1. MgGa2SnN4 (Pmn21): r²SCAN energy of formation -0.56 eV per atom
2. Bi6SbO12 (R-3): the RPA on the volume (on r2SCAN's orbitals) volume by the RPA 15.08 Å³ per atom
3. Sm2CoGa8 (P4/mmm), (112) surface, no spin: r²SCAN surface energy 1.04 J/m²
4. MgAl4O7 (C2/c), (100) surface: r²SCAN ionization potential 7.85 eV
5. KCu2NbS4 (Ama2): r2SCAN+rVV10 volume 22.8 Å³ per atom
6. SrPd4Si (P6/mmm), (10-11) face: r²SCAN surface energy 1.21 J/m²
7. sarcopside Fe3(PO4)2 (P21/c): the RPA on the spins' coupling (on r2SCAN+U's orbitals) lead of parallel spins by the RPA -7 meV per magnetic atom
8. Na4VO4 (P-1): HSE calculated least direct gap 2.23 eV
9. NaGaTe2 (I-42d): r2SCAN+rVV10 volume 32.9 Å³ per atom
10. LiFeAlH6 (P63): GGA-PBEsol shear modulus 32 GPa, Young's modulus 78 GPa
11. BaSrEuBiO6 (P-1): r²SCAN largest atomic moment 5.92 μB, magnetisation 0.44 T, lead of parallel spins over the best other order 3 meV per magnetic atom
12. spinel MgIn2S4: HSE calculated band gap 2.75 eV
13. CrSi2-type NbGe2: r²SCAN density 8.15 g/cm³, energy above competing phases -35 meV/atom, cohesive energy 5.05 eV/atom, states at Fermi level 0.47 per eV per atom [measured: density = 8.2 g/cm³ (CrSi2 type, x-ray density)]
14. MgGaAlS4 (I-4): AFQMC on cohesion (with the RPA's size correction) cohesive energy by AFQMC 4.167 eV per atom, share of the cohesive energy that comes from correlation 33 %
15. Cr3BO6 (Pnma): r²SCAN shear modulus 123 GPa, Young's modulus 310 GPa
16. K3Ir2H9 (P63/mmc): r²SCAN density 4.19 g/cm³, energy above competing phases -1 meV/atom, cohesive energy 3.10 eV/atom
17. CuMgInTe3 (Cm), (201) face: r2SCAN+rVV10 (remark: may be polar) surface energy 0.50 J/m²
18. BaCa2Si3O9 (P-1): r2SCAN+rVV10 bulk modulus 91 GPa
19. NaLa(CO3)2 (Pmc21): r2SCAN+rVV10 net moment 0.00 μB per atom
20. FeSbO4 (I41md): r2SCAN+U weak magnetisation μ0M 0 mT
21. Ba4SrO5 (I4/m): r²SCAN shear modulus 40 GPa, Young's modulus 102 GPa
22. AlPO4 (P21): r²SCAN electronic permittivity by r2SCAN 2.09 [measured: AlPO4 (P3221): electronic permittivity = 2.32 (in the basal plane, optical value quoted from Weber's handbook)]
23. β-ZnP2 (P21/c), (10-1) surface: r²SCAN surface energy 0.77 J/m²
24. TlBa2Cr2F11 (I4/mmm): r2SCAN+U density 4.92 g/cm³, energy above competing phases 10 meV/atom